First-principles data

Crystal & Symmetry & Case & Theory & Result & lab value \\
\hline
Bi31ScAs16S32 & Pm & no spin & r2SCAN+rVV10 & calculated energy band gap 0.51 eV & - \\
MgBe2Zn2Po5 & C2 & (321) slab & r2SCAN meta-GGA & surface energy γ 0.28 J/m2 & - \\
GdSnI8O23Cl & P1 & - & r2SCAN+rVV10 & heat of formation -0.69 eV/atom & - \\
Li4Zn2GaSbSe2S6 & C2 & - & r2SCAN meta-GGA & ρ 3.37 g cm⁻³; E_hull (compound itself excluded from the hull) 34 meV atom⁻¹; energy of cohesion 3.31 eV/atom & - \\
RePt8 & I4/mmm & (110) slab & r2SCAN meta-GGA & surface energy γ 1.79 J/m2 & - \\
Cr4V16AsTe15 & Pm & - & r2SCAN meta-GGA & maximum magnetic moment on an individual atom 2.98 μB; net magnetization 0.01 T; magnitude of the spin polarisation of the Fermi-level density of states 16 % & - \\
D019 Mn3Sn & - & - & r2SCAN meta-GGA & volume per atom 16.5 Å³/atom & volume 15.77 Å³/atom (diffraction) \\
hafnium metal (Hf) & P-62m & - & r2SCAN meta-GGA & ρ 13.18 g cm⁻³; E_hull (compound itself excluded from the hull) 88 meV atom⁻¹; energy of cohesion 6.27 eV/atom; DOS at EF 0.79 per eV per atom & Hf (P63/mmc): cohesive energy 6.35 eV per atom (0 K); Hf (hcp, P63/mmc): density 13.2 g/cm³ \\
Ga3AlN4 & Pmn21 & - & HSE06 hybrid DFT & total magnetic moment per atom 0.00 Bohr magnetons per atom & - \\
sulvanite (Cu3VS4) & - & - & DD-r2SCANH with spin-orbit coupling & DD-r2SCANH minimum direct gap minus fundamental gap 0.37 eV & - \\
Sn3VMo3SbO16 & P21/m & - & r2SCAN, from the elastic constants & polycrystalline longitudinal sound velocity 3.06 km s⁻¹; vt (polycrystal) 1.90 km s⁻¹; θD from the elastic constants Cij 237 K & - \\
Ag2InTe3 & Imm2 & - & r2SCAN meta-GGA & ρ 5.99 g cm⁻³; E_hull (compound itself excluded from the hull) 47 meV atom⁻¹; energy of cohesion 2.72 eV/atom; DOS at EF 0.51 per eV per atom & - \\